{"formula": "ordered CaAl₀.₂₅Ga₀.₇₅SiH", "sg": "P3m1, trigonal", "xc": "DFT (PBEsol)", "remark": "without LO-TO splitting", "highest zone-center phonon [cm⁻¹]": 1224}
{"formula": "TiRu", "sg": "Pm3̄m, cubic", "case": "lattice fixed to that of TiFe", "xc": "DFT (PBEsol)", "remark": "without LO-TO splitting", "highest zone-center phonon [cm⁻¹]": 304}
{"formula": "PbFCl-type calcium hydride bromide", "case": "biaxially strained by +1% in the (001) plane", "xc": "SevenNet-l3i5+D3(BJ) (machine-learned potential)", "remark": "without LO-TO splitting", "highest zone-center phonon [cm⁻¹]": 1162}
{"formula": "hafnium disulphide (HfS₂)", "case": "atomically thin sheet, in-plane εxx = εyy = +1.5%", "xc": "PET-OMat-S (machine-learned potential)", "remark": "without LO-TO splitting", "highest zone-center phonon [cm⁻¹]": 306}
{"formula": "In₃O₄Cl", "sg": "P4/mmm, tetragonal", "xc": "MACE-MPA-0 (machine-learned potential)", "remark": "without LO-TO splitting", "highest zone-center phonon [cm⁻¹]": 565}
{"formula": "AlYO₃", "sg": "P3m1, trigonal", "xc": "DFT (PBE)", "remark": "without LO-TO splitting", "highest zone-center phonon [cm⁻¹]": 755}
{"formula": "wurtzite gallium(III) nitride", "lab value": "highest zone-centre phonon 692 cm⁻¹ (300 K, inelastic x-ray scattering)", "xc": "r²SCAN+D3(BJ)", "remark": "without LO-TO splitting", "highest zone-center phonon [cm⁻¹]": 705}
{"formula": "Sn₂TiN₂O", "sg": "I4/mmm, tetragonal", "xc": "SevenNet-l3i5 (machine-learned potential)", "remark": "without LO-TO splitting", "highest zone-center phonon [cm⁻¹]": 416}
{"formula": "rhodium(IV) oxide (RhO₂)", "case": "atomically thin sheet, in-plane εxx = εyy = -1%", "xc": "DFT (PBEsol)", "remark": "without LO-TO splitting", "highest zone-center phonon [cm⁻¹]": 571}
{"formula": "cubic Laves phase CaPd₂", "case": "at p = 4 GPa", "xc": "MACE-MPA-0 (machine-learned potential)", "remark": "without LO-TO splitting", "highest zone-center phonon [cm⁻¹]": 243}
{"formula": "In₂S₂Te", "sg": "I4/mmm, tetragonal", "xc": "PET-MAD-S 1.6 (machine-learned potential)", "remark": "without LO-TO splitting", "highest zone-center phonon [cm⁻¹]": 260}
{"formula": "CuCo₂AuSn₂", "sg": "P3̄m1, trigonal", "xc": "PET-OMat-S (machine-learned potential)", "remark": "without LO-TO splitting", "highest zone-center phonon [cm⁻¹]": 212}
{"formula": "diamond-cubic germanium", "sg": "Fd3̄m, cubic", "lab value": "highest zone-centre phonon 300.7 cm⁻¹ (diamond, single crystal, 298 K, Raman scattering)", "xc": "DFT (PBE)", "remark": "without LO-TO splitting", "highest zone-center phonon [cm⁻¹]": 270}
{"formula": "zinc-blende boron monophosphide", "lab value": "highest zone-centre phonon 794 cm⁻¹ (zinc blende, 300 K, Raman scattering)", "xc": "DFT (PBEsol)", "remark": "without LO-TO splitting", "highest zone-center phonon [cm⁻¹]": 811}
{"formula": "ZrCl", "case": "sheet", "xc": "r2SCAN meta-GGA", "remark": "without LO-TO splitting", "highest zone-center phonon [cm⁻¹]": 305}
{"formula": "ordered Mg₀.₅Cd₀.₅", "sg": "Fd3̄m, cubic", "xc": "DFT (PBEsol)", "remark": "without LO-TO splitting", "highest zone-center phonon [cm⁻¹]": 223}